Calculated properties

We ran PET-OMAD-S (machine-learned potential) on SnSi₁₃ in #146 and found that its Hill-averaged shear modulus G_H is 45.61 GPa, its Young's modulus E in the Hill approximation is 115.6 GPa, its C11 is 150.2 GPa, its C12 is 52.82 GPa, its C13 is 45.03 GPa and its C33 is 158.6 GPa. We ran MACE-MPA-0 (machine-learned potential) on VMo₃N₄ in #164 and found that its Hill-averaged shear modulus G_H is 188.2 GPa, its Young's modulus E in the Hill approximation is 489.1 GPa, its C11 is 625.0 GPa, its C12 is 281.1 GPa, its C13 is 265.6 GPa and its C33 is 799.9 GPa. When PbCaHf₂O₆ in #123 is calculated with MACE-MPA-0 (machine-learned potential), the Hill-averaged shear modulus G_H is 83.45 GPa, the Young's modulus E in the Hill approximation is 215.1 GPa, the C11 is 332.9 GPa, the C12 is 92.91 GPa, the C13 is 87.71 GPa and the C33 is 325.6 GPa. We ran PBE on NbP in Fm-3m and found that its Hill-averaged shear modulus G_H is 84.41 GPa, its Young's modulus E in the Hill approximation is 217.2 GPa, its C11 is 406.7 GPa, its C12 is 50.96 GPa and its C44 is 48.59 GPa. When ordered Si₀.₅Sn₀.₅ in #44 is calculated with PBE, the Hill-averaged shear modulus G_H is 27.84 GPa, the Young's modulus E in the Hill approximation is 70.60 GPa, the Poisson's ratio (Hill) is 0.268, the empirically estimated Vickers hardness is 4.204 GPa, the v_L (polycrystal) is 4.601 km/s and the S-wave velocity of the polycrystalline material is 2.590 km/s. We ran PET-OMat-S (machine-learned potential) on InGaAsSb in Pmm2 and found that its Hill-averaged shear modulus G_H is 25.40 GPa and its Young's modulus E in the Hill approximation is 64.17 GPa. When SnGe in P63/mmc is calculated with GFN1-xTB (tight binding) (remark: doubtful: it relaxed to a cell whose proportions differ from the given one's by over 8%), the Hill-averaged shear modulus G_H is 35.21 GPa, the Young's modulus E in the Hill approximation is 94.36 GPa, the energy relative to the P3m1 phase is -198.6 meV per atom, the Poisson's ratio (Hill) is 0.340, the v_L (polycrystal) is 4.421 km/s and the S-wave velocity of the polycrystalline material is 2.177 km/s. We ran MACE-MPA-0 (machine-learned potential) on YHg in Pm-3m (on the lattice of CaHg) and found that its Hill-averaged shear modulus G_H is 19.57 GPa, its Young's modulus E in the Hill approximation is 51.45 GPa, its C11 is 67.22 GPa, its C12 is 35.71 GPa, its C44 is 22.63 GPa and its Poisson's ratio (Hill) is 0.314. We ran PBEsol on BAs in #186 (on the lattice of BP) and found that its Hill-averaged shear modulus G_H is 157.0 GPa, its Young's modulus E in the Hill approximation is 392.6 GPa, its C11 is 499.9 GPa, its C12 is 161.5 GPa and its C13 is 113.6 GPa. When unstrained BAs (cubic, F-43m) is measured, the Young's modulus is 388 GPa (single crystal). When unstrained BAs (zinc blende, F-43m) is measured, the shear modulus is 128 GPa (single crystal, from measured elastic constants). We ran rigid-ion Morse (force field) on GeTiO4 in F-43m (on the lattice of GeSiO4) and found that its Hill-averaged shear modulus G_H is 8.78 GPa, its Young's modulus E in the Hill approximation is 25.95 GPa, its C11 is 193.1 GPa, its C12 is 192.6 GPa, its C44 is 28.23 GPa and its Poisson's ratio (Hill) is 0.478. When NaHgP in #186 is calculated with PBE, the Hill-averaged shear modulus G_H is 13.11 GPa, the Young's modulus E in the Hill approximation is 35.06 GPa, the C11 is 98.25 GPa, the C12 is 51.75 GPa, the C13 is 7.47 GPa and the C33 is 42.57 GPa. We ran PBEsol on Zn₄SSe₂Te in #156 and found that its Hill-averaged shear modulus G_H is 27.52 GPa, its Young's modulus E in the Hill approximation is 71.96 GPa, its C11 is 100.8 GPa, its C12 is 46.04 GPa and its C13 is 36.21 GPa. We ran PBEsol on BaSnO₂ in #99 and found that its Hill-averaged shear modulus G_H is 27.23 GPa, its Young's modulus E in the Hill approximation is 70.14 GPa, its C11 is 104.0 GPa, its C12 is 84.11 GPa and its C13 is 46.66 GPa. When VFeSb in #216 is calculated with PBEsol, the Hill-averaged shear modulus G_H is 64.14 GPa, the Young's modulus E in the Hill approximation is 171.8 GPa, the C11 is 310.4 GPa, the C12 is 112.7 GPa and the C44 is 47.68 GPa. When KBaF₃ in #221 is calculated with PET-MAD-S 1.6 (machine-learned potential), the Hill-averaged shear modulus G_H is 15.61 GPa, the Young's modulus E in the Hill approximation is 42.25 GPa, the C11 is 143.8 GPa, the C12 is -0.06 GPa, the C44 is 1.10 GPa and the Poisson's ratio (Hill) is 0.353. We ran Stillinger-Weber (force field) on ordered HgS₀.₅Se₀.₅ in #8 and found that its Hill-averaged shear modulus G_H is 21.29 GPa, its Young's modulus E in the Hill approximation is 57.06 GPa, its Poisson's ratio (Hill) is 0.340, its v_L (polycrystal) is 3.312 km/s, its S-wave velocity of the polycrystalline material is 1.631 km/s and its Debye temperature from elastic wave velocities is 182.7 K.